DFT results

In the lab, NaCoO2 (alpha, three-layer hexagonal cell, R-3m) at ambient pressure shows a highest zone-centre phonon of 586.4 cm⁻¹ (powder, 300 K, Raman). With GGA-PBE, we obtain for O3-NaCoO2 (space group R-3m) (at 20 GPa) (remark: without LO-TO splitting) a highest zone-center phonon frequency of 624 cm⁻¹.